First-principles data

1. Ti₂NbAl₅ [I4/mmm, tetragonal]: r2SCAN meta-GGA density of states within about 0.2 eV of the Fermi level 0.570 states/eV per atom, shear modulus (Hill average) 85.01 GPa, Young's modulus (Hill average) 208.8 GPa, elastic constant C11 201.0 GPa, elastic constant C12 101.4 GPa, elastic constant C13 82.91 GPa
2. NbMoRuCo [F-43m]: PET-OMat-S (machine-learned potential) lowest optical phonon at the zone centre (negative if imaginary) 111.3 cm⁻¹
3. PbSnSe₂ [Amm2, orthorhombic]: r²SCAN+rVV10 volume 27.4 Å³ per atom
4. Ti3Au [Pm-3n], on the lattice of Zr3Au: DFT (PBEsol) density of states within about 0.2 eV of the Fermi level 1.399 states/eV per atom
5. VMnFe4 [F-43m]: optB88-vdW (remark: doubtful: it includes the strain energy of another functional's geometry) energy of formation 0.02 eV per atom
6. Pb3Hg2S5 [R3m]: HSE06 hybrid DFT theoretical band gap 1.25 eV
7. Hg₂Cd₃Se₄Te [Imm2, orthorhombic]: DFT (PBEsol) energy of formation -0.38 eV per atom
8. β-SnSe: r²SCAN+rVV10 volume 26.5 Å³ per atom [experiment: SnSe (Fm-3m): volume = 27.27 Å³/atom (diffraction)]
9. CsAlTe₂ [Ama2, orthorhombic]: WC theoretical band gap 2.07 eV
10. K₂SrCdSb₂ [P-4m2, tetragonal], lattice fixed to that of Rb₂SrCdSb₂: AK13 (remark: doubtful) hole mass (harmonic mean over directions) 0.849 m_e
11. NiSn4 [P3121]: r2SCAN meta-GGA energy of formation 0.03 eV per atom
12. W₂MoSe₆ [P-6m2, hexagonal], (0001)-plane biaxial strain: +1.5%: r²SCAN+D3(BJ) volume 21.6 Å³ per atom
13. Nb₂GaC MAX phase, -1% strain applied along the [0001] axis: r2SCAN meta-GGA lattice constant a 3.149 Å, lattice constant c 13.42 Å, density 7.714 g/cm³, mean distance to the nearest neighbour 2.341 Å, shortest distance from Ga to its first shell of neighbours 2.809 Å, longest distance from Ga to its first shell of neighbours 3.149 Å [experiment: unstrained Nb2GaC (H phase (Cr2AlC type), P63/mmc): a = 3.13 Å; unstrained Nb2GaC (P63/mmc): density = 7.73 g/cm³]
14. Mg2CdHgTe4 [I-4], +1.5% biaxial strain in the (001) plane: HSE06 hybrid DFT theoretical band gap 1.82 eV
15. Sb₂O₃ [P2₁/m, monoclinic], pressurized to 8 GPa: r²SCAN+D3(BJ) longest distance from Sb to its first shell of neighbours 2.016 Å, change in volume -16.86 %
16. Ag2HgSnSTe3 [Cm], +1.6% biaxial strain in the (010) plane: optB88-vdW (remark: doubtful: the gap is so narrow that the bands may be crossed or inverted) theoretical smallest direct gap 0.032 eV
17. In₆GaAs₆Sb [R3m, rhombohedral], (0001)-plane biaxial strain: +2.4%: r2SCAN meta-GGA volume 29.6 Å³ per atom
18. Ta2Mn3Al [P4/mmm]: r2SCAN meta-GGA density 10.41 g/cm³, mean distance to the nearest neighbour 2.647 Å, lattice constant a 3.058 Å, lattice constant c 9.446 Å, mean distance from the Ta site to its 8 nearest neighbours 2.686 Å
19. Sr₄SnS₅ [I4/m, tetragonal]: PET-MAD-S 1.6 (machine-learned potential) lowest optical phonon at the zone centre (negative if imaginary) -134.9 cm⁻¹
20. W₃MoO₁₂ [Pmm2, orthorhombic]: LAK (remark: doubtful) mean electron mass 0.30 electron masses
21. L21 GdAg₂In: vdW-DF-cx+U+SOC net moment 1.79 μB per atom
22. CaIrAu [Imma, orthorhombic]: PET-OMat-S (machine-learned potential) energy of formation -0.48 eV per atom
23. Cu₄B₄TeSSe₆ [P1, triclinic]: HSE06 hybrid DFT theoretical smallest direct gap 2.236 eV
24. HfGeW₂Si₂ [Amm2, orthorhombic]: RPA@r²SCAN energy of formation 0.12 eV per atom